Calculated properties

O5 Rh1 Ti1 Y1 [Pbam, orthorhombic] / r2SCAN / calculated least direct gap: 1.46 eV
Cu3 O6 V1 [C2/m, monoclinic] / r2SCAN / formation energy: -1.29 eV/atom
Fe1 Ru3 [P6_3/mmc, hexagonal] / PBEsol+DMFT at 600 K with a fixed double counting, paramagnetic / paramagnet's gap by DMFT: 0.0 eV / mass enhancement by DMFT: 1.39 / electronic heat capacity coefficient γ by DMFT, per formula unit: 10.9 mJ/(mol K²) / largest instantaneous local moment along one axis by DMFT: 2.00 μB / paramagnet's largest lasting local moment along one axis by DMFT: 0.53 μB
Al1 Cr1 F1 O4 [P4/n, tetragonal] / r2SCAN+rVV10 / formation energy: -2.52 eV/atom
N3 Nb1 Sr2 [Pnma, orthorhombic] / the learned potential PET-MAD, at its own relaxed structure and not DFT's / volume in a learned potential, at its own relaxed structure: 17.11 Å³ per atom / formation energy in a learned potential, at its own relaxed structures: -1.221 eV per atom / energy above rivals in a learned potential, at its own relaxed structures: 75 meV per atom
Ir1 Li1 S2 [P-3m1, trigonal] / r2SCANh / calculated band gap: 2.06 eV
Ca1 O1 Te1 Zn1 [P6_3mc, hexagonal] / r2SCAN / bulk modulus: 55 GPa
GdAsO3 [P63/mmc] / HSE06 / largest atomic moment: 6.88 μB / magnetisation: 0.00 T / lead of parallel spins over the best other order: -2 meV per magnetic atom
C2 K1 N4 Ti1 [P-3m1, trigonal] / r2SCAN / formation energy: -0.53 eV/atom
Ga2 Hf1 In1 [Cmcm, orthorhombic] / r2SCAN / density: 9.47 g/cm³ / energy above competing phases: 42 meV/atom / cohesive energy: 3.94 eV/atom / states at Fermi level: 0.34 per eV per atom
Be1 Cs1 F1 O4 S1 [P2_13, cubic] / HSEsol / formation energy: -2.32 eV/atom
Li2V3O5 [P42/m] / a study of an altermagnet's splitting in HSE06 (with r2SCAN+U's k-mesh correction) (remark: from a coarse k-mesh) / mean altermagnetic splitting in HSE06: 0.171 eV
Fe2Pd3CuAl6 [Immm], (101) surface / r2SCAN / surface energy: 1.80 J/m2
Al1 Ca1 O6 Sm1 Ti1(010) [Pc, monoclinic] / r2SCAN / surface energy: 1.44 J/m2
Ag2 O5 S2 [C2, monoclinic] / r2SCAN+rVV10 / formation energy: -0.93 eV/atom
tetragonal silicon disulfide [I-42d, tetragonal] / r2SCAN / volume: 22.4 Å³/atom [experimental value: volume = 21.34 Å³/atom (diffraction)]
O5 Sc1 Y1 Zr1 [P-1, triclinic] / r2SCAN / formation energy: -3.80 eV/atom
Cd3Sb2S [P-6m2], start: HSE06 / G0W0@HSE06 with spin-orbit coupling / margin of the class by G0W0: 0.49 eV
Ag1 F5 Fe1(001) [C2/c, monoclinic] / r2SCAN+U / ionization potential: 8.47 eV
Al1 Co1 Mg30 O32 [P4/mmm, tetragonal] / r2SCAN+U / volume: 9.3 Å³/atom
ScGaSb2 [P3m1] / r2SCAN+rVV10 / volume: 27.6 Å³/atom
MgNi3S4 [R-3m] / r2SCAN / shear modulus: 55 GPa / Young's modulus: 141 GPa
WMnB [Pnma] / r2SCAN / magnetic moment: 0.64 μB/atom
arsenic trioxide (As2O3) [Cc, monoclinic] / G0W0 with the Bethe-Salpeter equation (from r2SCAN) / energy of the lowest direct exciton by G0W0 and the Bethe-Salpeter equation: 5.47 eV / calculated binding energy of the exciton that the optical gap counts: 0.96 eV
Au1 Gd2 Pd1 Se5 [P2_1/m, monoclinic] / r2SCAN+rVV10 / density: 8.60 g/cm³ / energy above competing phases: 108 meV/atom / cohesive energy: 4.58 eV/atom / states at Fermi level: 0.26 per eV per atom
Cu1 Fe1 O5 Rh2 [P-6m2, hexagonal] / r2SCAN+U / shear modulus: 59 GPa / Young's modulus: 160 GPa
half-Heusler ScNiSb / HSE06 / calculated least direct gap: 1.55 eV / calculated band gap with spin-orbit coupling: 0.35 eV [experimental value: band gap = 0.38 eV (Arrhenius fit of resistivity)]
Al4 Cr1 N4 Ti7 [P6_3mc, hexagonal], double counting: following, bands: pbesol, kelvin: 600 / PBEsol+DMFT at 600 K / magnetic ions' share of the states at the poorer edge of the gap by DMFT, taken as 0 if there is no gap or a wide band sets it: 0.00 %
C1 Mg1 [P2_1/m, monoclinic] / r2SCAN+rVV10 / magnetic moment: 0.00 μB/atom
beta-MnO2 [P42/mnm] / r2SCAN+U / largest altermagnetic splitting: 0.62 eV / mean altermagnetic splitting: 0.090 eV / lead of the best altermagnetic order over the best other: 0.1 meV per magnetic atom
Ti3MoAl2 [Cmmm] / r2SCAN / density: 5.09 g/cm³ / cohesive energy: 4.89 eV/atom / states at Fermi level: 0.274 per eV per atom
Fe4 Ge3 [P-3m1, trigonal] / r2SCAN / energy above competing phases: 46 meV/atom / cohesive energy: 4.34 eV/atom / states at Fermi level: 0.48 per eV per atom